First-principles data

formula & symmetry & functional & atomic volume [Å3/atom] & experimental value \\
\hline
bcc Fe & Im3̄m, no. 229 & B3LYP & 12 & volume 11.84 Å³/atom (diffraction) \\